CsKNa2Mg4Bi4 (space group I4mm) | HSE06 hybrid DFT | computed E_g^dir: 0.692 eV | reciprocal of the direction-averaged inverse hole effective mass: 0.409 m_e
Cs1 Na2 Sb1 Se4 (space group I-42m, no. 121), +1.6% uniaxial strain parallel to [100] | DFT (PBEsol) | computed E_g^dir: 1.516 eV
ordered Al2Sn0.5Ge0.5Te (space group I-4, no. 82) | ωB97X | computed E_g^dir: 5.486 eV
C2H2N2Se (space group Pnma) | B3PW91 | computed E_g^dir: 3.046 eV
Hf2 N2 Se1 (space group P63/mmc, no. 194) | AM05 | computed E_g^dir: 1.777 eV
Al1 In1 Se4 Sr1 (space group P4/nbm, no. 125) | HSE06 hybrid DFT | computed E_g^dir: 2.811 eV
Pb1 Pd1 Ti1 (space group F-43m, no. 216) | HSE06 hybrid DFT | computed E_g^dir: 1.525 eV | shear modulus (VRH average): 42.51 GPa | E_VRH: 114.4 GPa | C11: 166.4 GPa | C12: 102.3 GPa | C44: 51.34 GPa
In1 Mg2 O6 Sb1 (space group R3, no. 146), +2% uniaxial strain parallel to [0001] | LAK | computed E_g^dir: 3.201 eV
Be4 Cd1 S5 (space group P3m1, no. 156) | DD-PBE0 | computed E_g^dir: 2.351 eV
Au6 Cs1 Fr1 Se4 (space group C2/m, no. 12), biaxially strained by +2.4% in the (010) plane | HSE06 hybrid DFT | computed E_g^dir: 2.936 eV | E_strain: 1.458 meV atom⁻¹ | mean biaxial stress (tension positive): 0.221 GPa
HfS3 (space group P21/m), +1.5% uniaxial strain along [100] | SCAN0 | computed E_g^dir: 2.878 eV [measured: HfS3 (monoclinic ZrSe3-type, P21/m): smallest direct gap 2.3 eV (nanostructure, UV-vis-NIR absorption)]
Be1 Se1 Te1 Zn1 (space group Pmm2, no. 25), biaxially strained by -1% in the (010) plane | DD-r²SCANH+SOC | computed E_g^dir: 2.465 eV
CsAcTe2 (space group P63/mmc) | HSEsol | computed E_g^dir: 2.794 eV
Pt1 S6 Se2 Zr3 (space group P3m1, no. 156) | HSE06 hybrid DFT | computed E_g^dir: 1.779 eV
C6F4I2 (space group P21/c), +1% biaxial strain in the (001) plane | DD-r²SCANH | computed E_g^dir: 5.605 eV
As2 S3 (space group P21/m, no. 11) | rev-vdW-DF2 | computed E_g^dir: 0.896 eV [measured: As2 S3 (phase not stated): smallest direct gap 2.9 eV (single crystal, 10 K, strong direct-transition edge, optical absorption)]